Calculated properties

compound	symmetry	case	experiment	method	remark	result
LiBiOSe	P4/nmm	-	-	LDA	-	ΔE_f -1.3 eV/atom
Ba3Mg3Sb2AsH3	R3	-	-	vdW-DF-C09	-	average volume per atom 24 Å³ per atom
Ca2CuIn	P4/mmm	-	-	PET-OMat-S (machine-learned potential)	-	incompressibility 37 GPa
LaAg2Al2	I4/mmm	-	-	MACE-MPA-0 (machine-learned potential)	-	average volume per atom 22 Å³ per atom
KZnP	P6_3/mmc	-	-	PBEsol	-	ΔE_f -0.4 eV/atom
Ge5SSe3Te	R3m	pressure: 3 GPa	-	MACE-MPA-0 (machine-learned potential)	doubtful: this method may have relaxed the cell to another structure than the given one; without LO-TO splitting	top zone-centre optical mode 207 cm⁻¹
zinc-blende ZnSe	F-43m	-	highest zone-centre phonon 205 cm⁻¹ (zinc blende, powder, 300 K, Raman scattering)	SOGGA	without LO-TO splitting	top zone-centre optical mode 214 cm⁻¹
BiMoN3	Cmcm	-	-	DD-r2SCANH	-	calculated minimum vertical band gap 1.711 eV
Ag3BiTe4	I-42m	-	-	TM	-	ΔE_f 0.1 eV/atom
ErInCu4	F-43m	in the unit cell of ErAuCu4	-	HSE06	-	density of states within about 0.2 eV of the Fermi energy 1.256 states/eV per atom; near-E_F spin polarization -95.59 %; highest spin moment of any atom 2.872 μ_B
HgZnSe2	R3m	-	-	r2SCAN	-	ΔE_f -0.5 eV/atom
PtAuAl4	P4/mmm	-	-	PBEsol	doubtful: the cell and its end members may not have kept one structure	alloy formation enthalpy from the Fm-3m parent compounds AuAl2 and PtAl2 1.548 meV atom⁻¹
Ba4MgZn3Al2	Cm	-	-	PET-OMat-S (machine-learned potential)	-	ΔE_f -0.2 eV/atom
RaCaSe2	R-3m	-	-	PET-MAD-S 1.6 (machine-learned potential)	-	average volume per atom 33 Å³ per atom
AuSnSb2	Cmmm	-	-	r2SCAN	-	average volume per atom 26 Å³ per atom
CsVOBrCl3	P1	under biaxial strain of -2% in the (100) plane	-	PBEsol	doubtful	⟨ε_∞⟩ 3.886; long-wavelength refractive index n_∞ averaged over polarisation directions 1.971
LiNi2P2	I4/mmm	under biaxial strain of +3% in the (001) plane	unstrained LiNi2P2 (I4/mmm): volume 13.04 Å³/atom (diffraction)	HSE06	-	average volume per atom 13 Å³ per atom
LaPd2Sn2	C2/m	-	-	MACE-MPA-0 (machine-learned potential)	-	lowest optical phonon frequency at Γ (imaginary shown as negative) 61.61 cm⁻¹
N	C2/c	-	-	rVV10	-	lowest optical phonon frequency at Γ (imaginary shown as negative) 49.91 cm⁻¹
SnGe5S2Te4	Cm	+2% [100] uniaxial strain	-	r2SCAN	-	lattice parameter a 19.32 angstrom; b 4.100 angstrom; unit-cell edge length c 8.800 angstrom; theoretical density 5.363 g/cc; ⟨d_NN⟩ 2.683 angstrom; minimum distance from Te to its nearest neighbors 2.760 angstrom
ordered PbSe0.8Te0.2	R3m	-	-	r2SCANh+SOC	-	calculated minimum vertical band gap 1.578 eV
ordered ZnS0.625Te0.375	P3m1	-	-	PBEsol	without LO-TO splitting	top zone-centre optical mode 330 cm⁻¹
YRu2AlSi	I4mm	-	-	r2SCAN	-	ΔE_f -0.8 eV/atom
In3AlAs2Sb2	Cmm2	-	-	BEEF-vdW	-	average volume per atom 32 Å³ per atom
SrAg2Se2	P-3m1	-	-	LDA	doubtful: the gap is so narrow that the bands may be inverted	orientationally averaged effective hole mass (harmonic average) 0.132 mₑ
DyMn2O6	P-31m	-	-	PBEsol	-	total magnetic moment per atom 0.0 Bohr magnetons per atom
ordered CdTe0.75Se0.25	Amm2	-	-	HSE06	-	calculated energy gap 1.4 eV
NiIn2	Fm-3m	under biaxial strain of +2% in the (001) plane	-	HSE06	-	density of states within about 0.2 eV of the Fermi energy 0.358 states/eV per atom; ⟨v_F⟩ 12.17 10⁵ m/s; strain-induced change in total energy 9.365 meV atom⁻¹; mean in-plane stress σ_∥ (positive = tensile) 3.481 GPa
Ni2Cu3	R-3m	-	-	EAM (force field)	-	lowest optical phonon frequency at Γ (imaginary shown as negative) 73.67 cm⁻¹
CsIn4I5	I4/m	-	-	r2SCAN	-	m_e* 0.47 mₑ
K4H3F	I4/mmm	pressure: 3 GPa	-	r2SCAN+D3(BJ)	-	ε_s 5
TaNbCN	Pmma	-	-	LDA	-	density of states within about 0.2 eV of the Fermi energy 0.442 states/eV per atom